DFT results

In experiments on Ba2NiWO6 (Fm-3m), a = 8.06 Å (powder, diffraction). When cubic Ba2NiWO6 [#225] is calculated with rVV10, the lattice constant a is 8.153 Å.

In the lab, Ba2SiO4 (Pnma) shows a = 7.507, b = 5.811, c = 10.22 Å (powder XRD, on the paper's own axes). When β-K2SO4-type Ba2SiO4 is calculated with vdW-DF3-opt2, the lattice constant a is 7.499 Å, the lattice constant b is 5.778 Å and the lattice constant c is 10.215 Å.

In the lab, LiNiPO4 (Pnma) shows a = 10.033, b = 5.857, c = 4.679 Å (powder X-ray diffraction, on the paper's own axes). We ran r²SCAN0 on LiNiPO4 [Pnma] and found that its lattice constant a is 9.980 Å, its lattice constant b is 5.818 Å and its lattice constant c is 4.647 Å.

When CuInSe2 (I-42d) is measured, a = 5.782, c = 11.564 Å (chalcopyrite). We ran BLYP on chalcopyrite CuInSe2 [#122] and found that its lattice constant a is 6.000 Å and its lattice constant c is 12.070 Å.

Experiment gives LuIr2 (Fd-3m) a = 7.453 Å (diffraction). When cubic Laves phase LuIr2 is calculated with r²SCANh, the lattice constant a is 7.451 Å.

As measured, BaSnO3 (Pm-3m) has a = 4.11 Å (cubic). We ran HSEsol on perovskite BaSnO3 and found that its lattice constant a is 4.087 Å.

Experiment gives CsHoZnTe3 (Cmcm) a = 4.376, b = 16.721, c = 11.582 Å (153 K, diffraction, on the paper's own axes). We ran revPBE+D3 on orthorhombic CsHoZnTe3 [#63] and found that its lattice constant a is 4.320 Å, its lattice constant b is 16.725 Å and its lattice constant c is 11.469 Å.

In experiments on GaV4Se8 (F-43m), a = 10.141 Å (cubic lacunar spinel, powder, 300 K, x-ray diffraction). When lacunar spinel GaV4Se8 [#216] is calculated with r²SCAN+rVV10, the lattice constant a is 10.148 Å.

We ran r²SCAN on monoclinic Li2MoO3(TeO3) [#14] and found that its lattice constant a is 5.378 Å, its lattice constant b is 13.071 Å, its lattice constant c is 8.437 Å and its cell angle β is 124.49 degrees.

When CaCO3 (R-3c) is measured, a = 4.989, c = 17.066 Å (calcite, average of 12 structures). When calcite CaCO3 [#167] is calculated with r²SCANh, the lattice constant a is 4.993 Å and the lattice constant c is 16.964 Å.

We ran PBE+D3 on monoclinic Eu2W3O12 [#15] (remark: D3 may have made this false) and found that its lattice constant a is 7.720 Å, its lattice constant b is 11.564 Å, its lattice constant c is 11.581 Å and its cell angle β is 109.71 degrees.

In experiments on Sb2Te2Se (R-3m), a = 4.178, c = 29.896 Å (rhombohedral tetradymite, 300 K, hexagonal setting, powder XRD). When tetradymite-type Sb2Te2Se is calculated with OFR2, the lattice constant a is 4.183 Å and the lattice constant c is 30.221 Å.

Measurements on EuAuSb (P63/mmc) find a = 4.669, c = 8.486 Å. When hexagonal EuAuSb [#194] is calculated with LDA, the lattice constant a is 4.624 Å and the lattice constant c is 7.908 Å.

Measurements on CuAlTe2 (I-42d) find a = 5.976, c = 11.8 Å (chalcopyrite, 298 K). We ran GGA-PBEsol on chalcopyrite CuAlTe2 and found that its lattice constant a is 6.008 Å and its lattice constant c is 11.939 Å.

When CoPS3 (C2/m) is measured, a = 5.899, b = 10.214, c = 6.666 Å (298 K, synchrotron powder XRD, on the paper's own axes). We ran GGA-PBEsol on monoclinic CoPS3 [#12] and found that its lattice constant a is 5.749 Å, its lattice constant b is 9.934 Å, its lattice constant c is 6.404 Å and its cell angle β is 107.13 degrees.

In the lab, CaMgSi2O6 (C2/c) shows a = 9.752, b = 8.926, c = 5.248 Å (powder XRD, on the paper's own axes). When diopside (CaMgSi2O6) [C2/c] is calculated with optB88-vdW, the lattice constant a is 9.805 Å, the lattice constant b is 8.923 Å, the lattice constant c is 5.282 Å and the cell angle β is 105.74 degrees.